{"formula": "Y₄GeTe₃", "sg": "Cmmm, orthorhombic", "xc": "G0W0 from r2SCAN", "G0W0 quasiparticle lifetime of electrons 2 eV above the Fermi level [fs]": 4.6, "G0W0 electron inelastic mean free path at 2 eV [nm]": 1.6, "G0W0 electron inelastic mean free path at 5 eV [nm]": 0.7, "G0W0 hole lifetime at 2 eV [fs]": 6.8, "G0W0 hole inelastic mean free path at 2 eV [nm]": 1.62}
{"formula": "SrCaAl₄", "sg": "F4̄3m, cubic", "xc": "r2SCAN", "theoretical density [g/cm³]": 2.93, "E_hull (compound itself excluded from the hull) [meV/atom]": 18, "E_coh [eV atom⁻¹]": 3.36, "DOS at E_F [per eV per atom]": 0.44}
{"formula": "calcium peroxide (CaO₂)", "sg": "I4/mmm, tetragonal", "xc": "HSE06", "formation energy [eV atom⁻¹]": -1.89, "lab value": "formation enthalpy -661 kJ/mol (298 K)"}
{"formula": "Sc₃HfO₄", "sg": "Cmmm, orthorhombic", "xc": "r2SCAN, from the Fermi surface", "mean free-carrier plasma frequency ω_pl [eV]": 5.79}
{"formula": "Mn₅Ir", "sg": "Cmmm, orthorhombic", "xc": "r2SCAN", "remark": "the magnetic order is undecided", "magnetization M [μB/atom]": 0.50}
{"formula": "CaHo₂ZrN₄", "sg": "I4/mmm, tetragonal", "xc": "r2SCAN", "formation energy [eV atom⁻¹]": -1.86}
{"formula": "FeCoAl", "sg": "P3m1, trigonal", "case": "(112̄0) face", "xc": "r2SCAN", "work function φ [eV]": 4.66}
{"formula": "tetragonal copper chromite", "sg": "I4₁/amd, tetragonal", "case": "gap: own, wavelength: 220, period: 114, width: 34, height: 171", "xc": "Meep, on r2SCAN+U", "extinction ratio of the wire grid at 220 nm [dB]": 36.4, "TM transmittance of the wire-grid polarizer at 220 nm [%]": 21}
{"formula": "Fe₅SiO₈", "sg": "P2₁/c, monoclinic", "xc": "r2SCAN+U", "theoretical density [g/cm³]": 4.89, "E_hull (compound itself excluded from the hull) [meV/atom]": 19}
{"formula": "TmPtAs", "sg": "P63/mmc", "xc": "r2SCAN", "remark": "4f moments left out", "magnetization M [μB/atom]": 0.00}
{"formula": "Mg₄CuIn", "sg": "I422, tetragonal", "xc": "r2SCAN", "volume per atom [Å^3/atom]": 20.7}
{"formula": "AgCd₂GaTe₄", "sg": "Cm, monoclinic", "xc": "Boltzmann equation in r2SCAN+rVV10", "fraction of the phonon thermal conductivity carried by interband tunneling at room temperature (r2SCAN BTE) [%]": 6.00, "mean relative phonon linewidth at room temperature (BTE, r2SCAN) [%]": 4.10}
{"formula": "Ba₃As₄O₁₂", "sg": "Im3̄m, cubic", "xc": "r2SCAN, from the Fermi surface", "mean free-carrier plasma frequency ω_pl [eV]": 3.62}
{"formula": "Sc₃Rh₄Hg", "sg": "R3̄m, rhombohedral", "case": "(0001) face", "xc": "r2SCAN", "work function φ [eV]": 4.23}
{"formula": "rhombohedral barium titanate", "xc": "HSE06", "calculated band-gap energy [eV]": 4.11, "lab value": "BaTiO3 (P4mm): band gap 3.2 eV"}
{"formula": "PbS3", "sg": "P21/m", "case": "(102) surface", "xc": "r2SCAN+rVV10", "surface energy γ [J/m2]": 0.24}
{"formula": "YMoB₄", "sg": "Pbam, orthorhombic", "case": "(010) face", "xc": "r2SCAN+rVV10", "surface energy γ [J/m2]": 3.04}
{"formula": "RaGe4O9", "sg": "P321", "xc": "HSE06", "formation energy [eV atom⁻¹]": -1.96}
{"formula": "DyCd₂", "sg": "P6/mmm, hexagonal", "xc": "PBEsol", "ρ_ph(300 K) along the most conductive axis [uOhm cm]": 16.85, "resistivity anisotropy ρ_max/ρ_min": 1.60, "phonon-limited electrical resistivity at 77 K from the Ziman formula [uOhm cm]": 4.96, "phonon-limited temperature coefficient of resistivity α (300 K) [% per K]": 0.341, "Drude scattering time τ at room temperature [fs]": 7.7, "DFT-PBEsol intraband plasma frequency [eV]": 5.31}
{"formula": "Th₆NiC₄", "sg": "Cmcm, orthorhombic", "xc": "r2SCAN", "electron-phonon resistivity at 300 K [uOhm cm]": 113.7}
{"formula": "Zn2SnSe4", "sg": "I-42m", "case": "wavelength: 10600", "xc": "at 10600 nm, r2SCAN carried to HSE06's gap by Miller's rule", "largest effective nonlinear optical coefficient d_eff under phase matching at 10600 nm [pm/V]": 37.09, "phase-matched figure of merit d_eff²/n³ at 10600 nm [pm²/V²]": 87.43, "powder SHG coefficient at 10600 nm [pm/V]": 32.68, "maximum second-order NLO coefficient d with the second harmonic co-polarized with the 10600 nm pump [pm/V]": 44.65}
{"formula": "Dy2GeBr2", "sg": "P-3m1", "xc": "HSE06", "remark": "4f levels left out", "calculated band-gap energy [eV]": 0.42}
{"formula": "HgIn₄P₄S", "sg": "R3m, rhombohedral", "xc": "HSE06", "volume per atom [Å^3/atom]": 25.8}
{"formula": "Ag₂SnTe₂Se", "sg": "Cmc2₁, orthorhombic", "case": "temperature: 300", "xc": "Boltzmann equation in the hybrid HSE06", "mean phonon thermal conductivity at room temperature from Boltzmann transport with the HSE06 hybrid functional [W/(m K)]": 0.78, "phonon thermal conductivity κ_ph in the direction where it is lowest, from the Boltzmann equation with HSE06 at room temperature [W/(m K)]": 0.74, "ratio of largest to smallest principal lattice thermal conductivity at room temperature from the phonon Boltzmann equation at the HSE06 level": 1.13, "mean ratio of phonon linewidth to phonon frequency at room temperature from the Boltzmann equation with HSE06 force constants [%]": 7.17, "coherence fraction κ_C/κ_L at room temperature (HSE06, BTE) [%]": 10.77}
{"formula": "Na4Bi2O5", "sg": "P-1", "xc": "HSE06, with r2SCAN's spin-orbit correction", "calculated energy gap of the photodiode's absorbing layer [eV]": 3.00}
{"formula": "pyrochlore cadmium pyrotantalate", "xc": "HSE06", "remark": "without LO-TO splitting", "highest phonon wavenumber at q = 0 (without LO–TO splitting) [cm-1]": 932}
{"formula": "Hg₂CdTe₂Se", "sg": "Imm2, orthorhombic", "xc": "r2SCANh", "calculated band-gap energy [eV]": 0.39}
{"formula": "Pr₂NiZrO₆", "sg": "P2₁/c, monoclinic", "xc": "r2SCAN+U", "thermal-conductivity-weighted median phonon mean free path Λ_50 at room temperature (Boltzmann transport, r2SCAN with Hubbard U) [nm]": 52.5, "Γ_4ph/Γ_total of heat-carrying phonons at room temperature (r2SCAN+U, BTE) [%]": 6.0}
{"formula": "B", "sg": "R-3m", "case": "temperature: 300", "xc": "Boltzmann equation in PET-MAD, on a structure that the potential relaxed and DFT didn't", "average phonon thermal conductivity at room temperature from Boltzmann transport with an ML potential [W/(m K)]": 98.67, "lattice thermal conductivity along the most conductive direction at room temperature from the Boltzmann transport equation with a machine-learned potential [W/(m K)]": 112.58, "κ_L along the lowest-κ direction at room temperature (MLIP, BTE) [W/(m K)]": 91.71, "lattice thermal conductivity anisotropy ratio κ_max/κ_min at room temperature (BTE, machine-learned potential)": 1.23, "average isotopically pure lattice thermal conductivity at room temperature (BTE, machine-learning potential) [W/(m K)]": 111.95, "MLIP-predicted mean relative line width of the phonon modes at room temperature from the Peierls-Boltzmann equation [%]": 0.25, "lab value": "B (β-rhombohedral, R-3m): thermal conductivity 27.4 W/(m K) (298 K)"}
{"formula": "RbOs2O6", "sg": "Fd-3m", "case": "wavelength: 633, thickness: 10", "xc": "PBEsol, for the best-conducting or the mean polarisation", "remark": "above a zero of ε1 at 0.23 eV that is too damped to count", "lowest plasmon energy for the most conductive or the average polarisation [eV]": 2.16}
{"formula": "Ca₂InSbN₄", "sg": "Pmn2₁, orthorhombic", "xc": "HSE06", "BTE-calculated κ_latt in the direction of easiest heat flow at room temperature (DFT-HSE06) [W/(m K)]": 23.38}
{"formula": "Ba₂SrWO₆", "sg": "C2/m, monoclinic", "xc": "r2SCAN", "high-frequency dielectric constant ε_∞ (r2SCAN)": 4.10}